Simulation summary

Ba3 Se4 Tl2 in P$\bar{3}$m1, #164 by r2SCAN+rVV10 => compression modulus 32 GPa
B1 Ni1 in P2$_{1}$3, #198 by r2SCAN => compression modulus 255 GPa
LiIrB in Fddd, no spin by r2SCAN => compression modulus 173 GPa
B4 Ce1 Os4 in P4$_{2}$/n, #86 by r2SCAN => compression modulus 272 GPa
NaBH4 in P42/nmc by r2SCAN => compression modulus 23 GPa [experiment: bulk modulus 22.2 GPa (tetragonal)]
Co1 In2 Sc1 in Cmcm, #63 by r2SCAN => compression modulus 86 GPa
Ge1 Te1 Zr1 in P4/nmm, #129 by r2SCAN => compression modulus 39 GPa
Ag1 La1 in Cmcm, #63 by r2SCAN => compression modulus 50 GPa [experiment: Ag1 La1 (Pm-3m): bulk modulus 48.9 GPa (270 K, from measured elastic constants)]
LiAgB2O4 in I-4 by r2SCAN+rVV10 => compression modulus 190 GPa
O3 P1 Rb1 in P2$_{1}$/c, #14 by r2SCAN+rVV10 => compression modulus 33 GPa
Au3 Ho1 in C2/m, #12 by r2SCAN => compression modulus 119 GPa
MnIr2B3 in P-62m by r2SCAN => compression modulus 296 GPa
Li4YCl5 in P63/mmc by r2SCAN => compression modulus 39 GPa
F6 Mg1 U1 in R$\bar{3}$, #148 by r2SCAN+rVV10 => compression modulus 25 GPa
B1 Gd3 Si5 in P$\bar{6}$2m, #189 by PBE => compression modulus 94 GPa
Ag3 Ir1 Rh8 Zn12 in P4/mmm, #123 by r2SCAN => compression modulus 172 GPa